Calculations on Sr2PdO3 (Immm, #71) with r2SCAN meta-GGA yield a B0 of 110 GPa.
With r2SCAN meta-GGA, we obtain for LiLuO2 (I41/amd) a B0 of 112 GPa.
With r2SCAN meta-GGA, we obtain for Ba2HfTiO6 (Fm-3m) a B0 of 176 GPa.
In the lab, SrSe (Fm-3m) shows a bulk modulus of 46.7 GPa (298 K, isothermal). Calculations on NaCl-type strontium selenide with r2SCAN meta-GGA yield a B0 of 45 GPa.
Experiment gives Na3ScF6 (P21/c) a bulk modulus of 46 GPa (single crystal, high-pressure single-crystal X-ray diffraction). With r2SCAN meta-GGA, we obtain for Na3ScF6 (R3) a B0 of 49 GPa.